formula & symmetry & system & theory & result & measured \\
\hline
HfIn2Al & I-4m2 & - & LAK & mean atomic volume 21.3 Å3/atom & - \\
MoCuNi2 & I-4m2 & - & DFT-r2SCAN & mean atomic volume 11.9 Å3/atom & - \\
Ba3Y4O9 & R-3 & - & PBE0-1/3 & calculated min. direct gap 6.452 eV & Ba3Y4O9 (R3): band gap 5.59 eV (powder, diffuse reflectance) \\
CdZn3O4 & R3m & - & PET-MAD-S 1.6 (machine-learned potential) & elastic stiffness coefficient c44 22.81 GPa; ν_VRH 0.392; vL (polycrystal) 5.361 km/s; polycrystalline shear wave velocity 2.256 km/s; Debye temperature (elastic) 324.9 K & - \\
HfO2 & C2/m & - & PET-OMAD-S (machine-learned potential) & Voigt–Reuss–Hill shear modulus 54.32 GPa; VRH-averaged elastic modulus E 147.9 GPa; ν_VRH 0.362; vL (polycrystal) 5.542 km/s; polycrystalline shear wave velocity 2.581 km/s; Debye temperature (elastic) 356.6 K & HfO2 (P21/c): shear modulus 109.2 GPa (powder, sonic resonance at room temperature), Young's modulus 283.6 GPa (powder, sonic resonance at room temperature), Debye temperature 484 K (polycrystal, from elastic constants, from sonic-resonance elastic moduli); HfO2 (phase not stated): Poisson's ratio 0.2 \\
Mg5S4Se & R3m & - & SevenNet-l3i5 (machine-learned potential) & mean atomic volume 23.9 Å3/atom & - \\
MgLa2 & Cmcm & -1% biaxial strain in the (001) plane & AM05 & electronic density of states near the Fermi level (within about 0.2 eV) 1.140 states/eV per atom & - \\
Li2GaBTe4 & I-4 & - & SCAN+rVV10 & calculated band gap 1.78 eV & - \\
rutile GeO2 & P42/mnm & -1% biaxial strain in the (110) plane & rigid-ion Morse (force field) & energy relative to the unstrained structure 3.870 meV atom⁻¹; mean biaxial stress (tension positive) -6.700 GPa & - \\
KRbH2F4 & I422 & - & DFT-HSE06 & calculated min. direct gap 8.992 eV & - \\
BaLuO6Br & P312 & at 9 GPa & r²SCAN+D3(BJ)-ATM & mean atomic volume 14.1 Å3/atom & - \\
K2NaAuO & P4/mmm & - & SOGGA11 & elastic stiffness coefficient c33 34.00 GPa; elastic stiffness coefficient c44 10.87 GPa; ν_VRH 0.240; vL (polycrystal) 2.962 km/s; polycrystalline shear wave velocity 1.732 km/s; Debye temperature (elastic) 178.4 K & - \\
LiCuAl2O4 & R-3m & 1 + 1 superlattice & SOGGA & effective mass of electrons 0.53 mₑ & - \\
c-BN & - & - & DFT-PBEsol & mean atomic volume 5.9 Å3/atom & volume 5.91 Å³/atom (diffraction) \\
Sc4ZrCu & P4/mmm & - & DFT-PBEsol & electronic density of states near the Fermi level (within about 0.2 eV) 1.280 states/eV per atom; Voigt–Reuss–Hill shear modulus 36.65 GPa; VRH-averaged elastic modulus E 93.45 GPa; elastic stiffness coefficient c11 123.8 GPa; elastic stiffness coefficient c12 32.53 GPa; elastic stiffness coefficient c13 51.84 GPa & - \\
AgGaSSe & I212121 & - & OFR2 & E_f -0.53 eV per atom & - \\
KNaCuAs & Ama2 & - & PET-OMat-S (machine-learned potential) & Voigt–Reuss–Hill shear modulus 9.99 GPa; VRH-averaged elastic modulus E 26.45 GPa; frequency of the highest optical mode at Γ in the computed cell 274.4 1/cm; alloy formation enthalpy from the Cmcm parent compounds Na2CuAs and K2CuAs 28.12 meV atom⁻¹; ν_VRH 0.324; vL (polycrystal) 3.403 km/s & - \\
HfThBr8 & I-4m2 & - & EV93 & effective mass of electrons 1.85 mₑ & - \\
Mg5SSeTe3 & R3m & - & evGW0@r²SCAN & calculated band gap 3.24 eV & - \\
Nb2MoZn & P4/mmm & -2.25% uniaxial strain along [110] & DFT-PBEsol & calculated band gap 0.00 eV & - \\
Na2InBiIBr5 & P1 & - & DFT-PBEsol & mean atomic volume 34.5 Å3/atom & - \\
kesterite Cu2CdGeS4 & I-4 & - & DD-RSH-CAM & calculated band gap 2.02 eV & Cu2CdGeS4 (orthorhombic wurtzite-like, Pmn21): band gap 2.05 eV (quoted from earlier experiment) \\
LaZrGe & P4/nmm & - & PET-OMat-S (machine-learned potential) & bulk modulus 55 GPa & - \\
BePb2SSe2 & P-3m1 & - & HSE12s & calculated band gap 0.00 eV & - \\